We ran PET-MAD-S 1.6 (machine-learned potential) on CaMg2Bi2 [#164] and found that its enthalpy of formation is -0.71 eV per atom.
We ran PBEsol on In4Al4P4SbAs3 [#8] and found that its enthalpy of formation is -0.28 eV per atom.
We ran MACE-MPA-0 (machine-learned potential) on Hf2ZrS4Te2 [C2/m] (remark: doubtful: it includes the strain energy of another functional's geometry) and found that its enthalpy of formation is -1.31 eV per atom.
We ran r2SCAN+D3(BJ) on a sheet of BiSb3Se3Te3 [Cm] (1 layer) and found that its enthalpy of formation is -0.17 eV per atom.
We ran PBE+D3 on Al3PAs2 [#156] (remark: doubtful: it includes the strain energy of another functional's geometry) and found that its enthalpy of formation is -0.54 eV per atom.
We ran PBEsol+D3(BJ) on InAlAsSb [#6] (remark: doubtful: it includes the strain energy of another functional's geometry) and found that its enthalpy of formation is -0.06 eV per atom.
When Sr2NF [#166] is calculated with SevenNet-l3i5+D3(BJ) (machine-learned potential), the enthalpy of formation is -2.02 eV per atom.
We ran PBE+D3(BJ) on TaAsCl [#160] and found that its enthalpy of formation is -0.51 eV per atom.
We ran PBEsol on S-phase MgCuAl2 and found that its enthalpy of formation is -0.19 eV per atom. Experiment gives it a formation enthalpy of -63.3 kJ/mol.
We ran rev-vdW-DF2 on TiSnS2Se2 [Cm] and found that its enthalpy of formation is -0.80 eV per atom.
When Pt6CoIrSi8 [#8] is calculated with r2SCAN, the enthalpy of formation is -0.69 eV per atom.
We ran PW91 on RuNiSi2 [#4] (remark: doubtful: it includes the strain energy of another functional's geometry) and found that its enthalpy of formation is -0.55 eV per atom.
We ran r2SCAN on TiAs [P63/mmc] (remark: doubtful: it includes the strain energy of another functional's geometry) and found that its enthalpy of formation is -1.07 eV per atom.
When CoNiGeSi [#99] is calculated with PBE (remark: doubtful: it includes the strain energy of another functional's geometry), the enthalpy of formation is -0.26 eV per atom.
We ran optB86b-vdW on SnGeSi4O12 [#21] (remark: doubtful: it includes the strain energy of another functional's geometry) and found that its enthalpy of formation is -2.43 eV per atom.
We ran PET-MAD-S 1.6 (machine-learned potential) on TiW4 [Fmmm] and found that its enthalpy of formation is -0.05 eV per atom.